C15H22O3 (P1): theory against experiment

Volume. Calculations give 8.21 Å³/atom with r2SCAN+rVV10. Experiment gives 8.65 Å³/atom (123 K, diffraction).